Q: What does optB88-vdW give for TlIn2Hf (space group I-4m2)?
A: The DOS within ~0.2 eV of EF is 0.415 states/eV per atom and the average electron speed at the Fermi level is 6.467 10⁵ m/s.

Task: estimate the LAK result for VPd3 (space group Pm-3m) (+2.25% uniaxial strain along [111]) (remark: not the ground state).
Answer: DOS within ~0.2 eV of EF 1.233 states/eV per atom, average electron speed at the Fermi level 2.522 10⁵ m/s, spin polarisation in the vicinity of the Fermi level 75.92 % and largest local spin magnetic moment μ_spin 1.819 μ_B

Q: What does r²SCAN give for Cu3Au-type Ir3V (at 9 GPa)?
A: The DOS within ~0.2 eV of EF is 0.467 states/eV per atom and the average electron speed at the Fermi level is 5.345 10⁵ m/s.

Q: What does PBEsol+SOC give for CoCa3C4 (space group C2/m)?
A: The DOS within ~0.2 eV of EF is 0.317 states/eV per atom.

Task: estimate the AM05 result for Nb3Ru (space group Pm-3n).
Answer: DOS within ~0.2 eV of EF 0.721 states/eV per atom

Task: estimate the MS0 result for NbRu2Al (space group Fm-3m).
Answer: DOS within ~0.2 eV of EF 0.036 states/eV per atom

Task: estimate the r2SCAN+SOC result for ZnCu3 (space group Fm-3m).
Answer: DOS within ~0.2 eV of EF 0.280 states/eV per atom

Q: What does PBEsol give for AlNiMnTi (space group F-43m)?
A: The DOS within ~0.2 eV of EF is 0.435 states/eV per atom, the average electron speed at the Fermi level is 1.577 10⁵ m/s, the Voigt–Reuss–Hill shear modulus is 103.3 GPa, the E_VRH is 262.0 GPa, the elastic modulus C11 is 323.2 GPa and the elastic modulus C12 is 121.0 GPa.

Task: estimate the PBEsol result for Al3CoNiPt (space group P4mm).
Answer: DOS within ~0.2 eV of EF 0.493 states/eV per atom, Voigt–Reuss–Hill shear modulus 75.24 GPa, E_VRH 199.5 GPa, elastic modulus C11 262.9 GPa, elastic modulus C12 138.0 GPa and elastic modulus C13 171.6 GPa

Task: estimate the PBEsol result for CoPt2Al4 (space group R-3m) (+1.2% biaxial strain in the (0001) plane).
Answer: DOS within ~0.2 eV of EF 0.191 states/eV per atom, energy relative to the unstrained structure 4.154 meV/atom and mean in-plane stress (negative in compression) 3.792 GPa

Q: What does r²SCAN give for BaMnGe (space group P4/nmm) (-3% biaxial strain in the (100) plane, other dimensions held)?
A: The DOS within ~0.2 eV of EF is 0.573 states/eV per atom, the spin polarisation in the vicinity of the Fermi level is -0.57 %, the largest local spin magnetic moment μ_spin is 4.101 μ_B, the energy relative to the unstrained structure is 9.529 meV/atom and the mean in-plane stress (negative in compression) is -1.727 GPa.
As measured, unstrained BaMnGe (P4/nmm) has an ordered moment of 3.7 μB (for Mn, by neutron diffraction).

Task: estimate the LDA (VWN) result for Au4AgIn (space group C2/m).
Answer: DOS within ~0.2 eV of EF 0.320 states/eV per atom

Q: What does OFR2 give for Al5Si (space group Cmmm)?
A: The DOS within ~0.2 eV of EF is 0.399 states/eV per atom.

Q: What does r²SCAN give for Al2ZnCu4Zr (space group P4/mmm)?
A: The DOS within ~0.2 eV of EF is 0.312 states/eV per atom.

Task: estimate the LDA (VWN) result for Sn4NiPd (space group P4/mmm) (at 6 GPa).
Answer: DOS within ~0.2 eV of EF 0.419 states/eV per atom

Q: What does PBEsol give for Sn2YAl (space group I4/mmm) (fixed MgYSn2 cell)?
A: The DOS within ~0.2 eV of EF is 0.431 states/eV per atom, the average electron speed at the Fermi level is 7.546 10⁵ m/s, the directionally averaged bare plasma frequency is 5.643 eV, the basal-plane Drude plasma energy ħω_p is 6.041 eV, the c-axis unscreened plasma energy is 4.748 eV and the direction-averaged ρλ is 13.75 10⁻¹⁶ Ω m².